WC predicts that a (1 1 1)-oriented surface of RhAl$_{3}$ (Pm$\bar{3}$m) (13.3 Å thick film) has a work function of 4.4 eV.
DFT (r2SCAN) predicts that a (1 0 0)-oriented surface of Mg$_{3}$Zn$_{2}$O$_{5}$ (C2/m) (12.9 Å thick film) has a work function of 5.1 eV.
DFT (r2SCAN) predicts that the (10-10) surface of TaNb2N3 (R32) (7.4 Å film) has a work function of 4.2 eV.
optB88-vdW predicts that a (111) film of La3In (about 9 Å thick) has a work function of 3.4 eV.
DFT-PBEsol gives a (110) slab of Li$_{3}$Mg$_{2}$ (ca. 9 Å thick) a work function of 3.3 eV.
DFT (LDA) gives a (1 1 0)-oriented surface of Co (Fm$\bar{3}$m) (3.7 Å thick film) a work function of 4.2 eV. In experiments on Co (fcc, Fm-3m), the work function is 5 eV.
DFT-PBEsol predicts that a (11$\bar{2}$0)-oriented surface of ScNbC$_{2}$ (R$\bar{3}$m) (6.3 Å thick film) has a work function of 3.4 eV.
DFT-PBE predicts that a (1 1 0)-oriented surface of ZrTiN$_{2}$ (P4/mmm) (8.8 Å thick film) has a work function of 2.2 eV.
DFT (r2SCAN) predicts that a (0 1 0)-oriented surface of V$_{2}$TaMoC$_{4}$ (C2/m) (7.5 Å thick film) has a work function of 4.3 eV.
DFT (LDA) predicts that a (0 1 0)-oriented surface of TiNbB$_{2}$ (Amm2) (6.5 Å thick film) has a work function of 3.7 eV.
DFT-PBEsol predicts that a (11$\bar{2}$0)-oriented surface of TiTaCN (R3m) (6.1 Å thick film) has a work function of 3.9 eV.
DFT-PBEsol predicts that the (001) surface of rock-salt SnAs (Fm-3m) (8.6 Å film) has a work function of 4.3 eV.
DFT (LDA) predicts that a 2D slab of TiS$_{2}$ (remark: doubtful) has a work function of 5.9 eV.
DFT-PBE predicts that the (11-20) surface of TaAs (P-6m2) (10.1 Å film) has a work function of 4.2 eV.
DFT-PBEsol gives the (11-20) surface of ZrMoN2 (P-6m2) (5.9 Å film) a work function of 3.8 eV.
DFT-PBE gives a (1 1 0)-oriented surface of W (Im$\bar{3}$m) (6.7 Å thick film) a work function of 4.9 eV. In experiments on it, the work function is 5.25 eV (bcc, (110) face, thermionic emission).
DFT (r2SCAN) predicts that the (001) surface of rock-salt ThN (Fm-3m) (7.7 Å film) has a work function of 2.2 eV. As measured, ThN (Fm-3m) has a work function of 3.1 eV.
DFT (r2SCAN) predicts that a (0 0 1)-oriented surface of Ni$_{3}$Al$_{4}$ (C2/m) (12.4 Å thick film) has a work function of 4.8 eV.
DFT-PBEsol gives a (1 0 0)-oriented surface of PtBi$_{2}$ (I4/mmm) (10.2 Å thick film) a work function of 4.4 eV.
DFT (LDA) gives a (1 0 0)-oriented surface of Ag$_{2}$Ti$_{2}$SiGe (Pmn2$_{1}$) (7.6 Å thick film) a work function of 4.5 eV.
r2SCAN+SOC predicts that a (1 0 1)-oriented surface of RbAu$_{4}$In$_{2}$ (I4/mcm) (9.1 Å thick film) has a work function of 3.4 eV.
PBE+D2 gives a (0001)-oriented surface of FeCo$_{2}$ (P$\bar{3}$m1) (18.2 Å thick film) a work function of 5.1 eV.
DFT (r2SCAN) gives a 2D slab of C (R$\bar{3}$m) (4L) a work function of 4.3 eV. In experiments on C (graphene monolayer, P63/mmc), the work function is 4.4 eV (monolayer, UPS).
rev-vdW-DF2 predicts that a 2D slab of FeCl$_{2}$ (R$\bar{3}$m) (1-layer) has a work function of 5.7 eV.
WC predicts that the (001) surface of rock-salt ZrN (Fm-3m) (20.4 Å film) has a work function of 2.1 eV. In experiments on ZrN (Fm-3m), the work function is 3.9 eV.
DFT-PBE predicts that a (11$\bar{2}$0)-oriented surface of Nb$_{2}$CN (P3m1) (4.9 Å thick film) has a work function of 3.9 eV.
DFT (LDA) gives a 2D slab of NbSe$_{2}$ (P6$_{3}$/mmc) (4L) a work function of 5.9 eV. In the lab, NbSe2 (P63/mmc) shows a work function of 5.9 eV.
DFT-PBE gives the (10-10) surface of delta′-NbN (P63/mmc) (7.7 Å film) a work function of 3.1 eV. In experiments on NbN (phase not stated), the work function is 3.92 eV.
AM05 predicts that a (11$\bar{2}$0)-oriented surface of ZrNbN$_{2}$ (P$\bar{6}$m2) (4.6 Å thick film) has a work function of 3.1 eV.
DFT-PBE predicts that a (10$\bar{1}$0)-oriented surface of MoAl$_{5}$ (P6$_{3}$22) (8.5 Å thick film) has a work function of 4.1 eV.
DFT-PBEsol predicts that a (11$\bar{2}$0)-oriented surface of AgRu (P$\bar{6}$m2) (8.1 Å thick film) has a work function of 4.5 eV.
DFT (r2SCAN) predicts that a (1 0 0)-oriented surface of ZrLiSiAs (P4/nmm) (7.3 Å thick film) has a work function of 4.0 eV.